Within PBE+D3(BJ), Hf1 Se4 V1 (P2/m) (under biaxial strain of +1.5% in the (100) plane) (remark: doubtful: the average over energy may be far from the value at the Fermi level itself, and can even change the other way) is found to have a N(E) within ~0.2 eV of EF of 0.482 states/eV per atom and a DOS spin polarization near EF of 76.39 %.

Cu2 Ga1 In1 O4 (P-3m1) was studied in vdW-DF-cx, where its lowest Γ-point phonon frequency excluding acoustic modes (imaginary reported as negative) equals 35.44 cm⁻¹.

Experiment gives unstrained TlInTe2 (I4/mcm) a volume of 32.28 Å³/atom (diffraction). TlSe-type TlInTe2 (I4/mcm) (+1% biaxial strain in the (110) plane) was studied in DFT (LDA), where its mean atomic volume equals 30.5 Å³/atom.

C2 Mg1 O6 Rb2 (R-3m) was studied in DFT (PBEsol), where its lowest Γ-point phonon frequency excluding acoustic modes (imaginary reported as negative) equals 70.93 cm⁻¹, its ε∞ (isotropic average) equals 2.671, its mean long-wavelength refractive index equals 1.635 and its double refraction (ne − no) equals -0.170.

Au1 Cu1 Ga1 Li1 (F-43m) was studied in PET-OMat-S (machine-learned potential), where its lowest Γ-point phonon frequency excluding acoustic modes (imaginary reported as negative) equals 101.4 cm⁻¹.

Within DFT (PBE), Mg3ZnS2Se2 (I4/mmm) (+0.75% uniaxial strain along [100]) (remark: doubtful: the gap is so narrow that the bands may be inverted) is found to have a hole eff. mass (directional harmonic avg.) of 0.412 mₑ.

In3GaTe2Se2 (P3m1) (-0.8% biaxial strain in the (0001) plane) was studied in HSE06@PBE (remark: doubtful: a single step from semilocal orbitals may not be sound here), where its calculated band gap equals 0.00 eV.

Cr2 F8 In1 Li1 (I422) was studied in DFT (PBE), where its highest spin moment of any atom equals 3.659 μB.

As1 Ca1 Cl1 Sr1 (Pmmm) was studied in DFT (PBEsol), where its mean atomic volume equals 27.5 Å³/atom.

Hf1 O4 Ti1 (I-4m2) was studied in DFT (LDA), where its hole eff. mass (directional harmonic avg.) equals 2.480 mₑ.

F3 O1 V1 (P2_1/c) (under biaxial strain of -1.5% in the (010) plane) was studied in PBE+D3(BJ), where its maximum first-shell bond length around vanadium equals 1.875 Å and its (010) out-of-plane strain equals 1.053 %.

Within DFT (PBE), Fe1 Lu1 Ni1 O4 (R3m) (under biaxial strain of +1.2% in the (0001) plane) is found to have a mean atomic volume of 11.9 Å³/atom.

Within DFT (PBE), Cs3 Rb1 (Fm-3m) (under biaxial strain of +1% in the (111) plane) is found to have a N(E) within ~0.2 eV of EF of 1.088 states/eV per atom and a ⟨vF⟩ of 4.532 10⁵ m/s.

O8 Ti1 V2 W1 (P2/m) (-3% uniaxial strain parallel to [001]) was studied in DFT (PBE), where its maximum first-shell bond length around tungsten equals 2.015 Å and its average transverse strain equals 1.076 %.

Within r2SCAN+D3(BJ), demicheleite-(Br) (BiSBr) (Pnma) (+2.4% uniaxial strain along [010]) is found to have a me* of 0.44 mₑ.

Au2 C3 I1 (R-3m) (in the Au2O3I lattice) was studied in DFT (PBEsol), where its N(E) within ~0.4 eV of EF equals 0.423 states/eV per atom.